First-principles data

1. K2H4CoS2O10 in P-1: N12 volume 11.6 Å³/atom
2. orthorhombic CaYCo₂Si in Imm2: GGA-PBEsol volume 17.4 Å³/atom
3. tetragonal FeCo₂Sn in P4/mmm: GGA-PBEsol volume 12.9 Å³/atom
4. monoclinic Zr₃Pt₂Si₄ in C2/m: GGA-PBEsol volume 16.5 Å³/atom
5. trigonal Mo₂CrNbN₄ in P3̄m1: MACE-MPA-0 (machine-learned potential) volume 9.9 Å³/atom
6. tetragonal LaVNO in P4/mmm: HSE volume 14.8 Å³/atom
7. rhombohedral Ti₂Ag₅ in R3̄m, at 3 GPa: PET-OMat-S (machine-learned potential) volume 17.2 Å³/atom
8. cubic AuAg in Pm3̄m: HSE volume 17.8 Å³/atom
9. monoclinic PtSe₂ (platinum diselenide) in P2₁/c: rev-vdW-DF2 volume 22.2 Å³/atom [measured: PtSe2 (P-3m1): volume 20.18 Å³/atom (diffraction)]
10. monoclinic Nb₂NiBi in P2₁/m: GGA-PBEsol volume 17.9 Å³/atom
11. oldhamite (calcium sulfide): MACE-MPA-0 (machine-learned potential) volume 23.4 Å³/atom [measured: volume 23.03 Å³/atom (diffraction)]
12. tetragonal NbAs (niobium arsenide) in I4₁md, -0.75% strain applied along the [110] axis: PET-OMat-S (machine-learned potential) volume 17.8 Å³/atom [measured: unstrained NbAs (I41md): volume 17.39 Å³/atom (diffraction)]